Calculated properties

We ran r2SCAN on BiCa₂AsO₆ (Cmc2₁, no. 36) and found that its lattice parameter along the a axis is 8.898 Å, its lattice parameter b is 11.92 Å, its unit-cell parameter c is 5.570 Å, its density is 5.173 g/cc and its mean nearest-neighbour distance is 1.971 Å. Experiment gives BiCa2AsO6 (Cmc21) a = 8.885, b = 11.972, c = 5.545 Å (diffraction, on the paper's own axes).

We ran r2SCAN on scandium on the gallium site in wurtzite GaN (P6₃mc, no. 186) (1 out of 18) and found that its median energy of optical transitions is 7.901 eV.

We ran HSE06 on NbZrCo₄Ge₄ (Cmmm, no. 65) and found that its V/N is 14 A^3/atom.

We ran r2SCAN on titanium on the scandium site (site 2 of 3) in ordered Sc₀.₇₅In₀.₂₅N (Pmmn, no. 59) (1 out of 12) and found that its substitution energy is 1.0 eV.

When the Rh₃W(100) surface (Pmmn, no. 59) (4.3-Å-thick slab) is calculated with r2SCAN, the surface energy σ is 2.5 J/m^2.

When SnNbTa (I4mm, no. 107) is calculated with HSE06, the calculated bandgap is 0.0 eV.

We ran LDA on a neutral C interstitial in Ti3Pd5 (Ibam) (32-atom cell, Pd-rich) (remark: doubtful: it includes the strain energy of another functional's geometry) and found that its ΔEf is -0.1 eV.

When CuAcOSe (P4/nmm, no. 129) is calculated with HSE06, the V/N is 20 A^3/atom.

We ran HSE06 on a neutral helium interstitial defect in LuYS₃ (Cmcm, no. 63) (30 atoms per supercell) and found that its calculated largest energy gap near the Fermi level is 1.589 eV and its calculated E_gap (HOMO-LUMO) is 1.589 eV.

When a neutral native aluminum interstitial in Al₅Ag₃ (P2/m, no. 10) (Ag-rich limit, 32-atom supercell) is calculated with LDA (remark: doubtful: it includes the strain energy of another functional's geometry), the ΔEf is 1.9 eV.

We ran HSE06 on Al₂CuAg₂ (R3m, no. 160) and found that its calculated bandgap is 0.0 eV.

When In₂Ti (Cmmm, no. 65) is calculated with BEEF-vdW (remark: doubtful: it includes the strain energy of another functional's geometry), the formation energy is 0.0 eV/atom.

We ran optB86b-vdW on the GaPtGe(110) surface (F4̄3m, no. 216) (8.4-Å-thick slab) (remark: doubtful: it includes the strain energy of another functional's geometry) and found that its surface energy σ is 1.1 J/m^2.

When a neutral sulfur vacancy (site 2 of 3) in Mn₂TiS₆ (P3̄m1, no. 164) (supercell size: 36 atoms, reference: pure elements) is calculated with r2SCAN+rVV10, the ΔEf is 1.6 eV.

We ran MACE-MPA-0+D3(BJ) (machine-learned potential) on a two-dimensional (2D) nanosheet of NbOBr₂ (P1̄, no. 2) (layer number N = 1) (remark: doubtful) and found that its cleavage energy is 0.3 J/m^2.

When InPdCa₂ (P4/mmm, no. 123) is calculated with HSE06 (remark: doubtful: it includes the strain energy of another functional's geometry), the formation energy is -0.6 eV/atom.

We ran r2SCAN on indium on the tin site (site 5 of 5) in Sn₅Ge₃Si₄ (Pm, no. 6) (1 out of 10) and found that its density of states within about 0.4 eV of the Fermi energy is 0.115 states/eV per atom.

When a neutral silver vacancy in AgPd₄ (R3̄m, no. 166) (35 atoms per supercell) is calculated with HSE06, the density of states within about 0.4 eV of the Fermi energy is 1.034 states/eV per atom.

We ran PBEsol+D3(BJ) on germanium on the phosphorus site in KPO₂F₂ (Pnma, no. 62) (1 out of 4) (remark: doubtful: it includes the strain energy of another functional's geometry) and found that its substitution energy is 4.7 eV.

When GaTi₂C MAX phase (P6₃/mmc, no. 194) is calculated with HSE06, the density of states within about 0.4 eV of the Fermi energy is 0.261 states/eV per atom.

When the GaTi₃O(110) surface (Cmcm, no. 63) (5.9-Å-thick slab) is calculated with PBEsol+DMFT, the largest long-lived d-shell local moment in the paramagnetic state is 0.426 Bohr magnetons, the largest equal-time local magnetic moment of any d shell is 1.663 Bohr magnetons and the mass enhancement factor is 1.323.

We ran PBEsol on a (100)-cut slab of NiPd₃Fe₂ (approximately 12 Å in thickness, {112}-oriented in the parent tetragonal frame, manganese in place of the outermost iron) and found that its work function φ is 4.3 eV.

We ran HISS on a neutral germanium vacancy (next to 3 Co and 7 Ni) in NiCoGe (Pmc2₁, no. 26) (24 atoms per supercell) and found that its density of states within about 0.4 eV of the Fermi energy is 0.233 states/eV per atom, its spin polarization P close to the Fermi level is 0.20 %, its net magnetic moment of the simulation cell (spin only) is 15.66 Bohr magnetons and its largest on-site spin moment is 1.921 Bohr magnetons.

When the (11-20) surface of PdNi5 (P-6m2) (7.6 Å film) is calculated with HSE06, the density of states within about 0.2 eV of the Fermi energy is 0.224 states/eV per atom, the spin polarization P close to the Fermi level is -3.63 % and the largest on-site spin moment is 1.089 Bohr magnetons.